Computed values

| formula | space group | system | functional | remark | result | observed |
|---|---|---|---|---|---|---|
| RbAgF₃ | Pm-3m | I4/mcm before relaxation | WC | doubtful: it includes the strain energy of another functional's geometry | relative total energy (Pm-3m phase taken as zero) -0.65 meV/atom | - |
| SrSnO3 | P4/mbm | - | PET-MAD-S 1.6 (machine-learned potential) | - | relative total energy (Pm-3m phase taken as zero) -20.75 meV/atom | - |
| rhodium germanide | P6₃/mmc | - | PBEsol | doubtful: it includes the strain energy of another functional's geometry | relative total energy (Pm-3m phase taken as zero) -150.2 meV/atom | - |
| cesium lead bromide | Amm2 | - | PBEsol | - | relative total energy (Pm-3m phase taken as zero) -10.84 meV/atom | - |
| bcc silicon | - | - | SCC-DFTB (tight binding) | - | relative total energy (Pm-3m phase taken as zero) 416.9 meV/atom | - |
| simple cubic tin | - | R-3m before relaxation | LDA | doubtful: it includes the strain energy of another functional's geometry | relative total energy (Pm-3m phase taken as zero) -13.01 meV/atom | - |
| cubic barium zirconate | Pm-3m | R3m before relaxation | SCAN | doubtful: it includes the strain energy of another functional's geometry | relative total energy (Pm-3m phase taken as zero) 0.05 meV/atom | - |
| rhombohedral bismuth | - | - | SevenNet-l3i5 (machine-learned potential) | - | relative total energy (Pm-3m phase taken as zero) -46.38 meV/atom | - |
| tetragonal barium titanate | P4mm | - | SevenNet-0 (machine-learned potential) | - | relative total energy (Pm-3m phase taken as zero) -12.15 meV/atom | - |
| Pd3Fe | I4/mmm | - | vdW-DF | doubtful: it includes the strain energy of another functional's geometry | relative total energy (Pm-3m phase taken as zero) -0.51 meV/atom | - |
| tetragonal lead titanate | P4mm | - | rev-vdW-DF2 | - | relative total energy (Pm-3m phase taken as zero) -15.75 meV/atom | - |
| lithium niobate | Pnma | - | r²SCAN | doubtful: it includes the strain energy of another functional's geometry | relative total energy (Pm-3m phase taken as zero) -158.4 meV/atom | - |
| TaRu₃ | P6₃/mmc | - | SCAN | doubtful: it includes the strain energy of another functional's geometry | relative total energy (Pm-3m phase taken as zero) 14.83 meV/atom | - |
| rhombohedral KNbO3 | R3m | - | r²SCAN | doubtful: it includes the strain energy of another functional's geometry | relative total energy (Pm-3m phase taken as zero) -14.80 meV/atom | - |
| cubic BaSnO3 | Pm-3m | started as Pmmm | PBEsol | - | relative total energy (Pm-3m phase taken as zero) 0.00 meV/atom; Poisson's ratio ν_H in the Hill approximation 0.234; longitudinal wave velocity of the polycrystalline aggregate 6.238 km s⁻¹; polycrystalline shear wave velocity 3.675 km s⁻¹; Θ_D (elastic) 501.8 K | Poisson's ratio = 0.221 (polycrystal, 95% dense, ultrasonic pulse-echo), longitudinal speed of sound = 6373 m/s (cubic, ceramic, ultrasonic pulse-echo), transverse speed of sound = 3814 m/s, or 3.814 km/s (ceramic, 95% dense, ultrasonic pulse-echo), Debye temperature = 497 K (cubic, single crystal, calorimetric) |
| gray arsenic | - | - | LDA | - | relative total energy (Pm-3m phase taken as zero) -75.01 meV/atom | - |